Computed values

ordered GaBr1.5Cl0.5 (Cm) / r2SCAN+rVV10 / magnetic moment per atom 0.00 μ_B/atom
RbHS (P21/m) / a fit to the RPA's screening (on r2SCAN's bands) / range-separation parameter μ 1.19 Å⁻¹
Li3GaF6 (C2/m) / GGA-PBEsol / V/N 10.2 Å3/atom; vs measured: Li3GaF6 (C2/c): volume = 10.22 Å³/atom (293 K, diffraction)
MgHfIr2 (Fm-3m) / r²SCAN / V/N 16.0 Å3/atom
Ga2AlN3 (Pmn2_1) / HSE / magnetic moment per atom 0.00 μ_B/atom
ThSn2O4 (I4/mmm) / r²SCAN / CBM effective mass 0.32 m0
antiperovskite K3OI / r²SCAN / high-frequency dielectric constant 2.97
Ga2SiO5 (Cmc2_1) / r²SCAN / high-frequency dielectric constant 2.80 / min. optical phonon freq. (Γ point) 78 1/cm / highest zone-centre phonon wavenumber with the longitudinal-optical (LO) correction 1131 1/cm